Computed values

A neutral B interstitial in Ni2B [Pnma] (24-atom cell) was studied in r2SCAN, where its DOS near E_F (about ±0.4 eV) equals 0.454 states/eV per atom.
A neutral Te vacancy in Rb2TeBr4I2 [I4/m] (36-atom cell) was studied in HSE06, where its calculated widest band gap in the vicinity of the Fermi level equals 1.768 eV and its calculated HOMO-LUMO energy gap ΔE_HL equals 1.768 eV.
Within HISS, orthorhombic Zr₃NbC₄ [Cmmm, No. 65] is found to have a DOS near E_F (about ±0.4 eV) of 0.166 states/eV per atom.
tetragonal YbNi₄As₂ [P4₂/mnm, No. 136] was studied in HSE06, where its calculated E_gap equals 0.0 eV. Measurements on it find a band gap of 0 eV (a metal, no gap).
A sheet of monoclinic Ge₂SnF₈ [C2/m, No. 12] (2-layer) was studied in vdW-DF3-opt2, where its valence band maximum below the vacuum level equals 7.3 eV.
Within HSE06, the (101̄0) hexagonal CoPt₅ surface [P6̄2m, No. 189] (film thickness 12.3 Å) is found to have a calculated E_gap of 0.0 eV.
Within r2SCAN, the (010) surface of Hg3S2Se [Cmc21] (3.6 Å film) is found to have a conduction band minimum below the vacuum level of 4.4 eV.
the (101) tetragonal BaSc₂As₂ surface [I4/mmm, No. 139] (film thickness 12.5 Å) was studied in SCAN+rVV10, where its DOS near E_F (about ±0.2 eV) equals 1.046 states/eV per atom.
Within vdW-DF, monoclinic HfTi₂Sb [P2₁/m, No. 11] is found to have a calculated E_gap of 0.0 eV.
Within PBEsol, the (100) tetragonal CaPt₂Ga₂ surface [I4/mmm, No. 139] (film thickness 8.2 Å) is found to have a γ_surf of 1.1 J/m2.
A (001) film of La₃Pt₃P₂ (thickness ≈ 8 Å, indices referred to the ordered cell) was studied in r2SCAN, where its calculated E_gap equals 0.0 eV.
La2FeCoO6 [R-3] was studied in r2SCAN (remark: doubtful), where its effective mass of electrons equals 1.03 m0.
Sb substituting for Se in Cd3S2Se [Fdd2] (1 in 4) was studied in PBEsol, where its ΔE_sub equals 2.3 eV.
Within SOGGA, monoclinic Sn₂Ge₁₃Si [Cm, No. 8] is found to have a DOS near E_F (about ±0.4 eV) of 0.068 states/eV per atom.
The (110) surface of NbP2 [C2/m] (12.0 Å film) was studied in HSE06, where its workfunction equals 5.3 eV.
Within r2SCAN+D4, a V(La)⁰ center (next to 1 In and 5 Te) in tetragonal La₅InTe₄ [I4/m, No. 87] (30-site supercell) is found to have a DOS near E_F (about ±0.4 eV) of 0.482 states/eV per atom.
Rb4Na2BiAs [C2/m] was studied in MACE-MPA-0 (machine-learned potential), where its polycrystalline shear modulus in the Voigt-Reuss-Hill approximation equals 6.22 GPa, its Young's modulus (Voigt–Reuss–Hill average) equals 15.38 GPa, its maximum zone-centre vibrational frequency of the computational cell equals 141.9 1/cm, its Rb₂NaBi–Rb₂NaAs mixing energy (P63/mmc endmembers as reference) equals 9.154 meV/atom, its isotropic Poisson ratio (VRH) equals 0.236 and its polycrystalline P-wave velocity equals 2.329 km/s.
A Sc(V)⁰ center in tetragonal ScV₄Al₈ [I4/mmm, No. 139] (26-site supercell) was studied in r2SCAN (remark: doubtful), where its spin polarization near the Fermi level equals -6.92 %, its net spin magnetic moment per cell equals 2.707 μB and its highest spin moment of any atom equals 1.749 μB.
A Ge(In) center (site 1 of 3) in triclinic In₃BAs₂Sb₂ [P1, No. 1] (1 out of 12) was studied in r2SCAN, where its unit-cell edge length a equals 4.215 Å, its b-axis length equals 7.294 Å, its unit cell dimension c equals 7.435 Å, its average bond length at the dopant site (4 nearest neighbors) equals 2.577 Å and its ΔV/V (per-atom volumes) equals -0.706 %.
the (100) tetragonal Rh₃BSn surface [I4/mcm, No. 140] (film thickness 11.4 Å) was studied in PBEsol, where its γ_surf equals 1.9 J/m2.
Within PBEsol, the (101̄0) trigonal Mg₂MnPd₃ surface [P3̄m1, No. 164] (film thickness 3.8 Å) (remark: not the ground state) is found to have a workfunction of 4.1 eV.
Within PBEsol+U, H substituting for O (next to 1 Ni) in Ba3NiO4 [R-3c] (1 in 16) is found to have a net spin magnetic moment per cell of 7 μB and a highest spin moment of any atom of 1.472 μB.
Sn substituting for Ga (site 2 of 3) in Ca2Pd3AuGa4 [C222] (1 in 12) was studied in HSE12s (remark: doubtful: the cells may differ in a second way, such as a distortion that only some of them made, so their differences needn't come from the stated change), where its DOS near E_F (about ±0.4 eV) equals 0.415 states/eV per atom.
Within SevenNet-l3i5 (machine-learned potential), Sc2AsPO8 [Amm2] is found to have a transverse wave speed c_T in a polycrystalline solid of 3.734 km/s and an elastic Debye temperature θ_D of 527.5 K.
Within r2SCAN+D3(BJ), a sheet of monoclinic TaW₄S₈Se₂ [Cm, No. 8] (layer count 1) is found to have a workfunction of 5.7 eV.
BaSr5Sn2Te8 [Amm2] was studied in r2SCAN, where its effective mass of electrons equals 0.48 m0.
cubic Mg₇CdSi₄ [P4̄3m, No. 215] was studied in r2SCAN, where its density equals 2.585 g/cc, its avg. NN distance r_NN equals 2.733 Å, its unit-cell edge length a equals 6.331 Å, its average distance from Mg to its 4 nearest neighbors equals 2.738 Å and its average distance from Cd to its 4 nearest neighbors equals 2.767 Å.
PbSi2Ge2O9 [Ama2] was studied in MACE-MPA-0 (machine-learned potential), where its V/N equals 13 Å³/atom.
A Sb(Zn) center in monoclinic MgCd₂ZnTe₄ [Pm, No. 6] (1 out of 4) was studied in LDA (remark: doubtful), where its net spin magnetic moment per cell equals 0.086 μB and its highest spin moment of any atom equals 0.034 μB.
Within r2SCAN, an Al(Sc)⁰ center in tetragonal ScCoAl₅ [P4/mmm, No. 123] (28-site supercell) is found to have a DOS near E_F (about ±0.4 eV) of 0.369 states/eV per atom.
Within r2SCAN, monoclinic Sc₈Rh₄Co₂NiPd [P2/m, No. 10] is found to have a density of 6.712 g/cc, an avg. NN distance r_NN of 2.728 Å, a unit-cell edge length a of 7.834 Å, a b-axis length of 4.511 Å, a unit cell dimension c of 7.846 Å and a lattice parameter β (conventional cell) of 109.8 °.
Within r2SCAN, monoclinic Pd₆SnBi₂ [Cm, No. 8] is found to have a DOS near E_F (about ±0.4 eV) of 0.363 states/eV per atom.